Simulation summary

triclinic Hf3PtSe8 (space group P1), chemically ordered, P1 | HSE06+D3(BJ) (remark: doubtful: it includes the strain energy of another functional's geometry) | E − E(C2/m ordering): 27.86 meV per atom
rhombohedral Ag2AuCdSc4 (space group R-3m) | PET-OMAD-S (machine-learned potential) | second-order elastic constant C44: 26.83 GPa | polycrystalline Poisson's ratio ν (Hill average): 0.336 | longitudinal sound speed in the polycrystalline material: 4.188 km/s | polycrystalline transverse sound velocity: 2.082 km/s | Debye temperature from elastic wave velocities: 257.9 K
Ir3CuAl4 (space group I4/mmm), I4/mmm order with 42% unlike pairs | LDA | density of electronic states g(E) within roughly 0.4 eV on either side of the Fermi level: 0.279 states/eV per atom
tetragonal O6SnSr2Zr (space group P4/mmm) | HSE06 | calculated band gap E_g: 4.36 eV
monoclinic CoGeZr2 (space group P21/m), (010)-plane biaxial strain: -0.5% | r2SCAN | density of electronic states g(E) within roughly 0.2 eV on either side of the Fermi level: 0.908 states/eV per atom | strain energy: 0.522 meV per atom | average of the two in-plane principal stresses (tension taken as positive): -0.925 GPa
rhombohedral CdIn2O6Si (space group R3) | HSE06 | calculated minimum direct energy gap: 2.950 eV
orthorhombic Al2B4Nb (space group Immm) | PET-MAD-S 1.6 (machine-learned potential) | G_VRH: 151.9 GPa | VRH Young's modulus: 364.4 GPa | polycrystalline Poisson's ratio ν (Hill average): 0.199 | longitudinal sound speed in the polycrystalline material: 9.144 km/s | polycrystalline transverse sound velocity: 5.603 km/s | Debye temperature from elastic wave velocities: 875.1 K
trigonal Al2Fe3Ga (space group P-3m1) | PET-OMat-S (machine-learned potential) | atomic volume: 12.0 Å³ per atom
tetragonal HfS3Sr (space group I4/mcm) | r2SCAN | electron effective mass: 0.37 m0
monoclinic Nb2O6Sn (space group C2/c), uniaxial strain ε = -1.2% along [100] | PBEsol | atomic volume: 12.8 Å³ per atom [measured: unstrained Nb2O6Sn (C2/c): volume 12.87 Å³/atom (diffraction)]
cubic O2Zn (space group Pa-3) | r2SCAN | atomic volume: 9.7 Å³ per atom
GaAlN2 (space group P3m1), P3m1 order with 38% unlike pairs | LAK (remark: doubtful: it includes the strain energy of another functional's geometry) | ΔH_f: -1.14 eV/atom
Tl-2212 (Ba2CaCu2O8Tl2) | MS-PBEl | calculated band gap E_g: 0.00 eV
cubic Ga2Lu6N (space group Fm-3m) | revTPSS | calculated band gap E_g: 0.00 eV
trigonal Al6CaEu2Ge6 (space group P-31m) | PBEsol | net spin moment: 0.91 μB per atom
monoclinic Mo2SSe3 (space group P21/m) | rev-vdW-DF2 | ΔH_f: -0.78 eV/atom
monoclinic CdGa2Ni6 (space group C2/m) | PET-OMat-S (machine-learned potential) (remark: without LO-TO splitting) | maximum zone-center phonon frequency (no LO-TO splitting): 252 1/cm
rhombohedral Cu2Mg4Pd (space group R-3m) | MS2 | calculated band gap E_g: 0.00 eV
cubic Cr3Pd (space group Pm-3n) | SCAN+rVV10 (remark: doubtful) | density of electronic states g(E) within roughly 0.2 eV on either side of the Fermi level: 1.384 states/eV per atom
cubic CoLiSiZr (space group F-43m) | HSEsol | calculated minimum direct energy gap: 2.513 eV | hole effective mass m_h* harmonically averaged over directions: 0.992 m0 | G_VRH: 104.1 GPa | VRH Young's modulus: 258.1 GPa | second-order elastic constant C11: 292.0 GPa | second-order elastic constant C12: 102.2 GPa
Fe3AlSiGe (space group P4/mmm) | TASK | density of electronic states g(E) within roughly 0.4 eV on either side of the Fermi level: 0.574 states/eV per atom
RuPd4Zn5 (space group P4/mmm) | PET-MAD-S 1.6 (machine-learned potential) | atomic volume: 13.8 Å³ per atom
monoclinic Au2BiLaS4 (space group P2/m) | MACE-MPA-0 (machine-learned potential) (remark: doubtful: it relaxed to a cell whose proportions differ from the given one's by over 8%) | frequency of the lowest Γ-point optical mode (negative values denote imaginary frequencies): -66.21 1/cm
cubic GaNiPtTi (space group F-43m) | r2SCAN | ΔH_f: -0.71 eV/atom